First-principles data

At the PET-OMat-S (machine-learned potential) level, Sr2Rh2Fe (Immm) (remark: not the ground state) shows a shear modulus (Hill average) of 27.11 GPa, a Young's modulus (Hill average) of 70.76 GPa, a Poisson's ratio (Hill average) of 0.305, a longitudinal speed of sound in a polycrystal of 3.885 km/s, a transverse speed of sound in a polycrystal of 2.057 km/s and an elastic Debye temperature of 241.9 K.
According to r²SCAN, BaAgSbO4 (P-42c) has a formation energy of -1.54 eV/atom.
At the PBEsol level, SiC₂N₄ (Pn3̄m) (+3% biaxial strain in the (001) plane) (remark: doubtful) shows a hole mass (harmonic mean over directions) of 0.883 m_e.
In the lab, Cs2TeCl6 (Fm-3m) shows a density of 3.5 g/cm³ and a = 10.47 Å (K2PtCl6 type (J1_1)). According to PBEsol, vacancy-ordered double perovskite Cs₂TeCl₆ has a density of 3.549 g/cm³, a mean distance to the nearest neighbour of 2.799 Å, a lattice constant a of 10.43 Å and a mean distance from the Cs site to its 12 nearest neighbours of 3.688 Å.
As measured, unstrained Ti6O (P-31m) has a volume of 15.43 Å³/atom (diffraction). According to PBEsol, Ti₆O (P3̄1m) (-1% uniaxial strain along [0001]) has a volume of 14.7 Å³/atom.
According to r²SCAN, C₄H₇I₂NSe₂ (Cc) has a formation energy of -0.11 eV/atom.
According to r²SCAN, SrPd₂Si₂ (P4/nmm) has a formation energy of -0.74 eV/atom.
At the PBEsol level, SnGe₂SeTe₂ (P3̄m1) shows a formation energy of -0.19 eV/atom.
According to PET-OMat-S (machine-learned potential), WPtS2Se2 (Pm) (remark: doubtful: it includes the strain energy of another functional's geometry) has a formation energy of -0.24 eV/atom.
When AgIn2 (I4/mcm) is measured, a = 6.883, c = 5.615 Å (CuAl2 type). At the r²SCAN level, phi-AgIn₂ (remark: doubtful: the k-mesh, or the interpolation on it, may be too coarse) shows a lattice constant a of 6.853 Å, a lattice constant c of 5.736 Å and a shortest distance from Ag to its first shell of neighbours of 2.868 Å.
At the rSCAN level, Hf4NiGaN2 (P-6m2) shows a density of states within about 0.2 eV of the Fermi level of 0.608 states/eV per atom.
At the EV93 level, RbAu₃S₂ (C2/m) (remark: doubtful) shows a hole mass (harmonic mean over directions) of 1.515 m_e.